First-principles data

## LaCuO$_{3}$ (R$\bar{3}$c), -1% biaxial strain in the (10-10) plane
SCAN results
D(E) averaged from about 0.2 eV below to about 0.2 eV above E$_{F}$: 0.254 states/eV per atom

## Mn$_{3}$Rh (Pm$\bar{3}$m), +0.75% biaxial strain in the (001) plane
LDA (VWN) results
D(E) averaged from about 0.2 eV below to about 0.2 eV above E$_{F}$: 1.544 states/eV per atom
average band velocity magnitude at E$_{F}$: 3.003 10⁵ m/s
maximum local spin moment: 0.000 Bohr magnetons
experiment: unstrained Mn3Rh (phase not stated): ordered moment = 3.6 μB (for Mn, 77 K, neutron diffraction)

## Ba$_{2}$GaO$_{3}$Br (P4/nmm), on the lattice of Ba2InO3Br
DD-r2SCANH results
calculated band-gap energy: 3.9 eV

## HfPt$_{2}$Se$_{5}$Te (P3m1)
DFT (LDA) results
D(E) averaged from about 0.2 eV below to about 0.2 eV above E$_{F}$: 0.141 states/eV per atom

## TaMoW$_{3}$ (I4mm)
rev-vdW-DF2 results
remark: doubtful: it includes the strain energy of another functional's geometry
ΔH$_{f}$: -0.1 eV/atom

## La$_{2}$AuSi (Amm2)
SevenNet-0 (machine-learned potential) results
lowest q = 0 optical phonon frequency ν$_{opt}$ (minus sign if imaginary): 57.77 cm-1

## InAl3P3As (Pmm2)
DFT (r2SCAN) results
cell volume per atom: 22 Å^3/atom

## Ti2WNi (P4/mmm)
EAM (force field) results
remark: without LO-TO splitting
top zone-centre optical mode: 260 cm-1

## WTa$_{2}$Mo$_{6}$ (P$\bar{3}$1m)
DFT (r2SCAN) results
ΔH$_{f}$: -0.1 eV/atom

## LaAl$_{2}$Si$_{2}$ (P$\bar{3}$m1), +1% biaxial strain in the (0001) plane
DFT (r2SCAN) results
D(E) averaged from about 0.2 eV below to about 0.2 eV above E$_{F}$: 0.362 states/eV per atom
energy relative to the unstrained structure: 1.659 meV per atom
mean biaxial stress (tension positive): 1.207 GPa

## Ni$_{2}$AuAg (Fm$\bar{3}$m)
DFT (PBEsol) results
remark: without LO-TO splitting
top zone-centre optical mode: 218 cm-1

## K$_{2}$ScCl$_{5}$ (P4/mmm)
PET-OMat-S (machine-learned potential) results
ΔH$_{f}$: -2.2 eV/atom

## Al$_{4}$NPAs$_{2}$ (I$\bar{4}$)
DFT (r2SCAN) results
cell volume per atom: 18 Å^3/atom

## Hf2Ru (P-3m1)
hybrid DFT (HSE06) results
remark: without LO-TO splitting
top zone-centre optical mode: 185 cm-1

## rhombohedral perovskite LaGaO$_{3}$
DD-RSH-CAM results
calculated lowest direct bandgap: 6.612 eV
experiment: LaGaO3 (Pnma): band gap = 4.4 eV

## Cd$_{2}$Zn$_{2}$STe$_{2}$Se (Pm)
DFT (r2SCAN) results
effective mass of electrons: 0.12 m_e